Calculated properties

Within r²SCAN, a Mg-for-In substitution (site 1 of 2) in Pt12PdIn3 in P4/mmm (1 in 6) is found to have a lattice constant a of 3.994 Å, a lattice constant c of 15.85 Å, a mean distance from the doped site to its 12 nearest neighbours of 2.805 Å and a change in volume per atom of -0.787 %.
Cs3HSe2O8 phase III was studied in HSE06, where its lattice constant a equals 11.43 Å, its lattice constant b equals 6.353 Å, its lattice constant c equals 8.838 Å, its density equals 3.948 g/cm³, its mean distance to the nearest neighbour equals 1.867 Å and its β of the conventional cell equals 116.0 °. When it is measured, a = 10.903, b = 6.39, c = 8.452 Å (295 K, on the paper's own axes).